Crystal & Symmetry & Case & Theory & Remark & Result & experimental value \\
\hline
w-BAs & - & - & LDA & - & cell volume per atom 13.4 Å^3/atom & BAs (F-43m): volume 13.63 Å³/atom (diffraction) \\
VSe & P-6m2 & - & PET-OMAD-S (machine-learned potential) & without LO-TO splitting & top zone-centre optical mode 306 1/cm & - \\
MnRuCoAl & #216 & - & r2SCAN & - & net magnetic moment μ 0.77 Bohr magnetons per atom & - \\
NaHgSbSe4 & #82 & - & GW (G0W0 from HSE06) & - & computed lowest direct bandgap 2.667 eV & - \\
BiSbAlS4I & #8 & - & rVV10 & - & cell volume per atom 26.0 Å^3/atom & - \\
WC-type MoP & - & (11-20) biaxial strain, ε = -1% & PET-OMat-S (machine-learned potential) & - & cell volume per atom 14.3 Å^3/atom & unstrained MoP (P-6m2): volume 14.35 Å³/atom (diffraction) \\
Mg4TaNbN6 & #8 & at a pressure of 5 GPa & r2SCAN & - & cell volume per atom 11.9 Å^3/atom & - \\
hexagonal Na3Sb & - & - & PET-OMAD-S (machine-learned potential) & - & bulk modulus B 19 GPa & - \\
Rb2Sc2F4Br3Cl & #107 & (001) biaxial strain, ε = -3% & MACE-MPA-0 (machine-learned potential) & - & cell volume per atom 24.6 Å^3/atom & - \\
Sr2SiO4 & #11 & - & r2SCAN & - & cell volume per atom 14.8 Å^3/atom & - \\
NbWS2Te2 & #187 & - & rVV10 & - & DOS within ~0.2 eV of E_F 0.894 states/eV per atom; shear modulus (VRH average) 24.42 GPa; E_VRH 62.19 GPa; second-order elastic constant C11 122.9 GPa; second-order elastic constant C12 40.97 GPa; second-order elastic constant C13 17.82 GPa & - \\
La3In2Si & #164 & - & r2SCAN+SOC & - & DOS within ~0.2 eV of E_F 0.472 states/eV per atom & - \\